Calculated properties

crystal; space group; case; theory; E_f [eV per atom]; observed
CaTlI3; Cmcm, orthorhombic; -; vdW-DF-cx; -1.2; -
CoNbSi; Pnma, orthorhombic; -; r2SCAN; -0.7; -
PaO2I; P-3m1; -; r2SCAN+rVV10; -3.1; -
ZrYTlS6; C2/m, monoclinic; -; r2SCAN+rVV10; -1.4; -
ZrTe3; P21/m; -; rev-vdW-DF2; -0.7; -
FeSb2; Pnnm, orthorhombic; -; r2SCAN; 0.1; formation enthalpy = -15.1 kJ/mol (298 K)
HgAg2O2; P4_32_12, tetragonal; -; r2SCAN+rVV10; -0.3; -
ordered Na0.75Li1.25FeO3; P1, triclinic; -; r2SCAN+U; -1.8; -
Rh2Co3Fe11; Pm-3m, cubic; -; r2SCAN; -0.1; -
SnSr3H2; Cmcm, orthorhombic; -; r2SCANh; -0.7; -
L21 GaVCo2; -; -; PBE; -0.3; formation enthalpy = -113.6 kJ/mol (powder, 298 K, high-temperature direct synthesis calorimetry)
Pt3CdO6; Cmmm, orthorhombic; -; r2SCAN+rVV10; -0.9; -
G-phase Co16Hf6Ge7; -; -; r2SCAN; -0.4; -
PaLuCeO6; Cmcm, orthorhombic; -; r2SCAN+U; -4.0; -
CaB2C2; I4/mcm, tetragonal; spin-unpolarized; r2SCAN; -0.4; -
MnCaO4; I4_1/a, tetragonal; -; r2SCAN; -2.1; -
Ga3Ni5Sc4; Pm, monoclinic; -; PBE; -0.6; -
HfLu2CaO6; P-1, triclinic; -; r2SCANh; -3.7; -
ThCI; C2/m; -; r2SCAN+rVV10; -1.0; -
T2-Al2MgC2; P-3m1, trigonal; -; PBE; -0.1; -
V2Si2O7; C2/m; -; r2SCAN; -2.8; -
AlBC; Cmcm, orthorhombic; -; PBE; 0.2; -
Zr6CrI12; R-3, rhombohedral; -; r2SCAN+rVV10; -1.0; -
ZnNiCsP4; I-4m2, tetragonal; -; r2SCAN; -0.4; -